With DFT-r2SCAN, we obtain for monoclinic Gd2MgRhO6 (P21/c) a magnetic moment at the Gd site of 6.85 μ_B and a magnetic moment at the Rh site of -0.50 μ_B.
With r2SCAN+rVV10, we obtain for rhombohedral HoInTe2 (R-3m) an average partial charge on holmium by Bader partitioning of 1.75 e, an average partial charge on indium by Bader partitioning of 0.57 e and an average partial charge on tellurium by Bader partitioning of -1.16 e.
Calculations on orthorhombic W3FeB3 (Cmcm) with DFT-r2SCAN yield an average volume of tungsten atoms by Bader partitioning of 12.8 Å^3, an average volume of iron atoms by Bader partitioning of 9.6 Å^3 and an average volume of boron atoms by Bader partitioning of 8.1 Å^3.
With DFT-r2SCAN, we obtain for monoclinic Ag2NiO2 (C2/m) a D(EF) of 0.32 per eV per atom.
Calculations on orthorhombic Np3Se5 (Pnma) with DFT-r2SCAN yield a net magnetic moment μ of 1.38 Bohr magnetons per atom.
With r2SCAN+rVV10, we obtain for monoclinic SrYAuTe3 (P21/m) a volume per atom of 30.8 Å3/atom.
With DFT-r2SCAN, we obtain for hexagonal TiAgSn (P63/mmc) a ρλ along the worst axis of 58.5 ×10⁻¹⁶ Ω m².
Calculations on tetragonal La3Mn2N6 (I4/mmm) with DFT-r2SCAN yield a G of 77.7 GPa, an E of 201 GPa, a Poisson's ratio of 0.29, a density ρ of 6.75 g/cm^3, a bulk modulus of 160 GPa and a universal anisotropy index A^U of 0.60.
Calculations on rhombohedral Ca3FeRhO6 (R-3c) with DFT-HSE06 yield a calculated minimum direct band gap of 2.84 eV.
Calculations on Sr2IrAu3Ga4 (P-4m2) with DFT-r2SCAN yield a number of 4p electrons per gallium atom in filled states of 2.4 and a mean energy of the filled gallium 4p states measured from the Fermi level of -3.16 eV.
Calculations on triclinic C12H24Br2FeN24O6 (P-1) with r2SCAN+rVV10 yield a volume per atom of 9.8 Å3/atom. Experimentally, C12H24Br2FeN24O6 (P-1) has a volume of 10.51 Å³/atom (173 K, diffraction).
Calculations on C10H9N3OS (P-1) with r2SCAN+rVV10 yield an electron mass 14° off the ab-plane normal of 7.2 m0, an electron effective mass at 20° from the b axis of 17 m0 and an electron effective mass at 10° from the a axis of 39 m0.
With DFT-r2SCAN, we obtain for Ca2Au2InAl3 (Cm) a N(EF) including spin-orbit coupling of 0.30 per eV per atom.
With r2SCAN+rVV10, we obtain for trigonal VW2Se4S2 (P3m1) a Vzz(V) of -6.81 ×10²¹ V/m², an asymmetry parameter of the electric field gradient at V of 0.00, a magnitude of the V quadrupole coupling constant of 8.56 MHz and a highest nuclear quadrupole resonance frequency of vanadium of 1.83 MHz.
Calculations on Sc2Hf3Fe2 (C2/m) with DFT-r2SCAN yield a logarithmic volume derivative of the magnetic moment of 2.88 and a bulk modulus of 94.2 GPa.
With r2SCAN+rVV10, we obtain for monoclinic La5Se5S (C2/m) an absorptive part of the interband relative permittivity at 3 eV of 1.7 and an absorptive part of the interband relative permittivity at 5 eV of 7.2.
With r2SCAN+U, we obtain for CoMn5(PO4)6 (P1) a B0 of 138 GPa.
Calculations on orthorhombic KLuMnS3 (Cmcm) with DFT-HSE06 yield a calculated band gap Eg of 3.24 eV.
With r2SCAN+rVV10, we obtain for monoclinic Ba3Zn2Sb2As2 (C2/m) an absorptive part of the interband relative permittivity at 0.5 eV of 2.8, an absorptive part of the interband relative permittivity at 0.75 eV of 1.2, an absorptive part of the interband relative permittivity at 1 eV of 1.5, an absorptive part of the interband relative permittivity at 1.25 eV of 2.3, an absorptive part of the interband relative permittivity at 1.5 eV of 2.4 and an absorptive part of the interband relative permittivity at 2 eV of 5.8.
Calculations on K2MgPu3O12 (P-1) with DFT-r2SCAN yield a Pu–O nearest-neighbor distance of 1.84 angstrom, a Mg–O nearest-neighbor distance of 2.04 angstrom and a K–O nearest-neighbor distance of 2.83 angstrom.
With DFT-r2SCAN, we obtain for CaPd2Si2 (P4/nmm) a volume per atom of 17.4 Å3/atom.
Calculations on C14H11CsO4 (C2/c) with r2SCAN+rVV10 yield a number of 2p electrons per oxygen atom in filled states of 4.7 and a normalized first moment of the occupied O 2p projected density of states about the VBM of -2.76 eV.
With DFT-r2SCAN, we obtain for orthorhombic CaPd3O6 (Cmmm) an elastic constant C11 of 353 GPa, an elastic constant C12 of 157 GPa, an elastic constant C13 of 101 GPa, an elastic constant C22 of 318 GPa, an elastic constant C23 of 125 GPa and an elastic constant C33 of 267 GPa.
Calculations on Cs4SrH6 (R-3c) with r2SCAN+rVV10 yield a density-of-states mass of conduction electrons of 3.9 m0, a NC (300 K) of 1.9e+20 cm⁻³, an energy of the next conduction band above the lowest one of 0.10 eV, an effective mass of a hole (m*h) of 1.7 m0, a DOS effective mass m*_DOS (holes) of 2.1 m0 and an effective density of states in the valence band at room temperature of 7.5e+19 cm⁻³.